Calculations on orthorhombic Ca2BiO4 (Pbam) with PET-MAD, harmonic (on a structure that the potential relaxed and DFT didn't) yield a frequency of the softest zone-centre optic mode with a machine-learning interatomic potential (negative when imaginary) of 71 cm⁻¹, a MLIP highest zone-center phonon frequency without the non-analytical correction of 486 cm⁻¹, a minimum phonon frequency over cell-doubling q-points with a machine-learned interatomic potential (negative values denote imaginary frequencies) of -431 cm⁻¹, a MLIP minimum phonon frequency ω_min (negative if imaginary, otherwise 0) of -431 cm⁻¹ and a phonon ω_max (MLIP) of 500 cm⁻¹.
With DFT (r2SCAN), we obtain for hexagonal CaEuAs2 (P6_3/mmc) a ρ of 5.20 g cm⁻³, a ΔE vs. competing phases of 32 meV/atom, an atomization energy per atom of 3.79 eV/atom and a density of states at the Fermi energy of 0.17 per eV per atom.
Calculations on tetragonal Mn2FeIr5 (P4/mmm) with DFT (r2SCAN) yield a maximum local moment m_max of 3.48 μ_B, a spontaneous magnetization of 0.00 T, a magnitude of the spin polarization at the Fermi level of 0.0 % and an E(lowest non-FM order) − E(FM) of -225 meV per magnetic atom.
Calculations on hexagonal V3In (P6_3/mmc) with DFT-PBE yield a total magnetic moment per atom of 0.00 μ_B/atom.
With DFT-PBE, we obtain for monoclinic Cs5Au2Bi (Cm) a computed energy gap of 0.32 eV.
With RPBE, we obtain for hexagonal ScCuGe (P-62m) (compare: elements) a V_0 (RPBE) of 16.92 Å3/atom and a RPBE enthalpy of formation ΔH_f at 0 K of -0.632 eV/atom.
Calculations on orthorhombic Mn2Cu2AsP (C222) with DFT (r2SCAN) yield a heat of formation of -0.29 eV/atom.
Calculations on AgPN2 (I-42d) with HSEsol yield a mean atomic volume of 10.7 Å3/atom.
Calculations on monoclinic Ba4Fe2O7 (C2/m) with r2SCAN+U yield a mean atomic volume of 16.5 Å3/atom.
Calculations on monoclinic NaYHg4O4 (C2/m) with DFT (r2SCAN) yield a computed energy gap of 2.09 eV.
Calculations on cubic RaTiS3 (Pm-3m) with r2SCAN+rVV10 yield a heat of formation of -1.90 eV/atom.
Calculations on orthorhombic Li3AlH6 (Pnn2) with hybrid DFT (HSE06) yield a computed minimum direct band gap of 5.13 eV.
With DFT-PBE, we obtain for Li2BaSn (Pmmn) a mean atomic volume of 28.6 Å3/atom.
Calculations on cubic Ra2AgReO6 (Fm-3m) with DFT (r2SCAN) yield a heat of formation of -2.16 eV/atom.
With hybrid DFT (HSE06), we obtain for tetragonal BiCu2In3Te4 (I-4m2) a computed energy gap of 0.31 eV.
Calculations on rhombohedral PbMoF6 (R-3) (element: Li) with the filling of voids (a learned potential's choice of filling) yield a moles of Li atoms taken up per mole of host formula units of 1.
Calculations on tetragonal K2FeGeTe4 (I-42m) with DFT (r2SCAN) yield a computed minimum direct band gap of 0.31 eV.
Calculations on CrH2 (Pnnm) with DFT (r2SCAN) yield a total magnetic moment per atom of 0.00 μ_B/atom.
Calculations on ReTcO4 (P2/c) with DFT (r2SCAN) yield an incompressibility of 274 GPa.
Calculations on tetragonal Rb2NiI4 (P4/mmm) with r2SCAN+rVV10 yield a total magnetic moment per atom of 0.00 μ_B/atom.
Calculations on tetragonal LiMg2AlSe4 (I-4) with HSEsol yield a total magnetic moment per atom of 0.00 μ_B/atom.
With DFT (r2SCAN), we obtain for cubic Pd7Sb (Fm-3m) a ρ of 11.59 g cm⁻³, a ΔE vs. competing phases of 11 meV/atom, an atomization energy per atom of 4.14 eV/atom and a density of states at the Fermi energy of 1.22 per eV per atom.
Calculations on tetragonal FeClF2 (I4_1/amd) with a study of an altermagnet's splitting in HSE06 (with r2SCAN+U's k-mesh correction) yield a mean altermagnetic spin-splitting energy calculated with the HSE06 hybrid functional of 0.026 eV.
As measured, Ca2CdAs2 (Cmc21) has a band gap of 1.0 eV (UV/vis absorption). Calculations on orthorhombic Ca2CdAs2 (Cmc2_1) with HSEsol yield a computed energy gap of 1.58 eV.
With DFT (r2SCAN), we obtain for tetragonal V2Mn2Fe (P4/nmm) a computed energy gap of 0.00 eV.
With r2SCAN+rVV10, we obtain for rhombohedral TlCoMn3O8 (R-3m) a maximum local moment m_max of 2.51 μ_B.
With HSEsol, we obtain for tetragonal In4SnTeBr4 (P-4m2) a mean atomic volume of 31.0 Å3/atom.
With HSE06+D3, we obtain for KO2H3 (P21/c) a mean atomic volume of 10.1 Å3/atom.
Calculations on rhombohedral Li3Sc2V2C (R-3m) with DFT-PBEsol yield a mean atomic volume of 17.3 Å3/atom.
With r2SCAN+U, we obtain for triclinic Li3Cr2O5 (P-1) a ρ of 4.05 g cm⁻³, a ΔE vs. competing phases of 28 meV/atom and a density of states at the Fermi energy of 0.19 per eV per atom.
Calculations on Na2CuGaF7 (Imma) with DFT (r2SCAN) yield a heat of formation of -2.67 eV/atom.
With r2SCAN+rVV10, we obtain for rhombohedral CsCaCl3 (R-3) a heat of formation of -2.62 eV/atom.